Calculated properties

Formula	Symmetry	Case	Theory	Result	lab value
MgZnSn2As4	I-4	-1% biaxial strain in the (100) plane	LC-ωPBE	calculated lowest direct bandgap 5.495 eV; total energy per atom referenced to zero strain 1.583 meV per atom; avg. in-plane stress (+ = tension) -1.019 GPa	-
Cs2Sn2Cl5I	Amm2, No. 38	+1% isotropic strain within the (001) plane	M06-2X	calculated lowest direct bandgap 4.254 eV	-
Ca2PdO4	Cmmm	-	WC	calculated lowest direct bandgap 1.417 eV	-
AlVO4	F-43m, No. 216	6 GPa	HSE12s	calculated lowest direct bandgap 5.751 eV	-
B4PAs2Sb	Pmm2, No. 25	+1% isotropic strain within the (100) plane	ωB97X	calculated lowest direct bandgap 6.002 eV	-
S	C2221, No. 20	+1.5% biaxial (001) strain at constant perpendicular cell length	HSE06+D3	calculated lowest direct bandgap 2.988 eV; total energy per atom referenced to zero strain 0.189 meV per atom; avg. in-plane stress (+ = tension) 0.188 GPa	-
KNaCa2Cl2Br4	Amm2, No. 38	-	HSE06 hybrid DFT	calculated lowest direct bandgap 5.660 eV	-
BaSr5SSe3Te2	Cm, No. 8	-0.8% [100] uniaxial strain	DD-RSH-CAM	calculated lowest direct bandgap 3.396 eV	-
AlSb	P42/mnm	-	RS-DDH	calculated lowest direct bandgap 1.464 eV	AlSb (sphalerite, F-43m): smallest direct gap 2.38 eV
InAlO3	Pmn21, No. 31	-	r2SCAN meta-GGA	calculated lowest direct bandgap 2.017 eV	-
Mg2SeTe	I-42d	+1.5% biaxial strain in the (100) plane, other dimensions held	HSE06 hybrid DFT	calculated lowest direct bandgap 3.091 eV	-
GaAl2N3	Immm, No. 71	-0.8% [010] uniaxial strain	r2SCAN meta-GGA	calculated lowest direct bandgap 3.561 eV	GaAl2N3 (alloy, P63mc): band gap 4.87 eV (film, optical transmittance and reflectance)
ZnBeSe2	I-42d, No. 122	shear strain of +1.5% between the [110] and [001] directions	PBEsol+D3	calculated lowest direct bandgap 2.481 eV	-
ZnO	F-43m, No. 216	-	HSE06 hybrid DFT	calculated lowest direct bandgap 2.219 eV	band gap 3.27 eV (zinc blende)
RbMg4Sb3	P4/mmm, No. 123	2 GPa	MS2	calculated lowest direct bandgap 1.006 eV	-
CdI2-type SiS2	P-3m1, No. 164	-0.5% [11-20] uniaxial strain	mBJ	calculated lowest direct bandgap 2.840 eV	-